Simulation summary

Within r2SCAN, CrH6La (R-3m) (remark: not the ground state) is found to have a magnetic moment per atom of 0.38 μB/atom.
Within PBE+U, EuGa3Os (Pm-3m) is found to have a magnetic moment per atom of 0.46 μB/atom.
S3Sn2Te3V (P3m1) was studied in LDA, where its magnetic moment per atom equals 0.14 μB/atom.
Within optB88-vdW+SOC, hematite (iron(III) oxide) (at a pressure of 2.5 GPa) (remark: doubtful: the result may owe much to the strain of another method's geometry) is found to have a magnetic moment per atom of 0.40 μB/atom. When Fe2O3 (α (hematite), R-3c) at ambient pressure is measured, the saturation moment per atom is 0.002 μB (in a saturating field, along perpendicular to [111], weak ferromagnetic moment of canted antiferromagnet).
Within r2SCAN, CrN4NbTi2 (Cm) (parallel magnetic moments) is found to have a magnetic moment per atom of 0.28 μB/atom.
Within optPBE-vdW, CaMnO2 (P4/mmm) (spins parallel) is found to have a magnetic moment per atom of 0.85 μB/atom.
Within vdW-DF-cx, CoNi7Pd3Pt (Pmm2) is found to have a magnetic moment per atom of 0.66 μB/atom.
Within rev-vdW-DF2, Zn2CrS4 (I-42m) is found to have a magnetic moment per atom of 0.29 μB/atom.
Within r2SCAN+rVV10, Pb3Ni2O5 (Cmmm) is found to have a magnetic moment per atom of 0.07 μB/atom.
MnNF (Pmn21) (at 2 GPa) was studied in PBEsol (remark: doubtful: it relaxed to a cell whose proportions differ from the given one's by over 8%), where its magnetic moment per atom equals 0.00 μB/atom.
Ca2FeMoO6 (Fm-3m) was studied in PBEsol, where its magnetic moment per atom equals 0.40 μB/atom. Measurements on Ca2FeMoO6 (monoclinic double perovskite, P21/c) find a saturation moment per atom of 0.37 μB (ceramic, SQUID magnetometry).
BeFe2Si (Fm-3m) (on the lattice of CoFe2Si) was studied in PBEsol, where its magnetic moment per atom equals 0.30 μB/atom.
Co2HgRhSc4 (R-3m) (+1.2% biaxial strain parallel to (0001)) was studied in HSE12, where its magnetic moment per atom equals 0.35 μB/atom.
AlCl4I2V (C2/m) (at the lattice parameters of VCrCl4I2) was studied in r2SCAN+rVV10, where its magnetic moment per atom equals 0.25 μB/atom.
BCCo2Rh2Y4 (I4/mmm) (uniaxial [001] strain of -1.5%) was studied in HSE06, where its magnetic moment per atom equals 0.25 μB/atom.
CrCs2F6Rb (Fm-3m) was studied in HSEsol, where its magnetic moment per atom equals 0.30 μB/atom.
Co4In3Mn (R-3m) (+1% biaxial strain parallel to (0001)) was studied in HSE06, where its magnetic moment per atom equals 1.26 μB/atom.
CoFe2NiTi (P4mm) (at the lattice parameters of MnFe2CoNi) was studied in HISS, where its magnetic moment per atom equals 1.80 μB/atom.
Within PBEsol, CoFe6Mn3Ni6 (I4mm) (uniaxial [001] strain of +1.5%) is found to have a magnetic moment per atom of 1.68 μB/atom.
Within HSE12s, CrHfCN (P21/c) is found to have a magnetic moment per atom of 0.74 μB/atom.
Ni8Zn (I4/mmm) (+2% [110] uniaxial strain, lateral dimensions fixed) was studied in SOGGA, where its magnetic moment per atom equals 0.41 μB/atom.
Al2CoFeIr2Ta2 (P-4m2) was studied in AM05, where its magnetic moment per atom equals 0.36 μB/atom.
Within r2SCAN, LiLa2RuO6 (P21/c) (+1.2% biaxial strain in the (001) plane) is found to have a magnetic moment per atom of 0.30 μB/atom.
Within r2SCAN, Co3Y (R-3m) is found to have a magnetic moment per atom of 0.97 μB/atom. Experiment gives it a saturation moment per atom of 0.38 μB (crystalline, average Co moment).